We ran DFT-PBEsol on TaCo4 in I4/m and found that its mean atomic volume is 11.5 Å3/atom.

We ran DFT-PBEsol on Ag6AsPSe8 in Pm and found that its mean atomic volume is 23.7 Å3/atom.

When Fe2Zr2CSi2 in C2/m is calculated with DFT-PBEsol, the mean atomic volume is 13.3 Å3/atom.

We ran DFT (r2SCAN) on NbNiGe in Pnma and found that its mean atomic volume is 14.1 Å3/atom.

We ran DFT-PBEsol on ordered PbCdSn2Te1.5S2.5 in Cm and found that its mean atomic volume is 26.8 Å3/atom.

We ran SevenNet-0 (machine-learned potential) on NaAgTe2O7 in Imma and found that its mean atomic volume is 13.2 Å3/atom.

When Cs2PdSe2 in Immm is calculated with DFT (r2SCAN), the mean atomic volume is 32.7 Å3/atom.

When Ti4Ru2NiPtBi4 in I-4 is calculated with hybrid DFT (HSE06), the mean atomic volume is 19.7 Å3/atom.

We ran DFT-PBEsol on CoB in Pnma and found that its mean atomic volume is 7.5 Å3/atom. In experiments on CoB (Pnma), the volume is 7.86 Å³/atom (diffraction).

We ran DFT-PBEsol on ordered In0.6Al0.4P0.8As0.2 in Imm2 and found that its mean atomic volume is 23.8 Å3/atom.

When AlB2-type TbB2 is calculated with DFT-PBEsol, the mean atomic volume is 11.4 Å3/atom. As measured, it has a volume of 12.20 Å³/atom (diffraction).

When CaRhSb2 in P4/nmm is calculated with PET-OMAD-S (machine-learned potential), the mean atomic volume is 23.1 Å3/atom.

When ordered Al0.6In0.4P0.4Sb0.6 in Imm2 is calculated with PET-OMat-S (machine-learned potential), the mean atomic volume is 28.3 Å3/atom.

When Sr3Lu4O9 in R3 is calculated with hybrid DFT (HSE06), the mean atomic volume is 15.5 Å3/atom.

We ran PET-MAD-S 1.6+D3(BJ) (machine-learned potential) on chalcopyrite AgAlSe2 in I-42d and found that its mean atomic volume is 24.1 Å3/atom. In the lab, AgAlSe2 (I-42d) shows a volume of 23.83 Å³/atom (diffraction).

We ran DFT (r2SCAN) on ScIrO4 in P21/c and found that its mean atomic volume is 11.1 Å3/atom.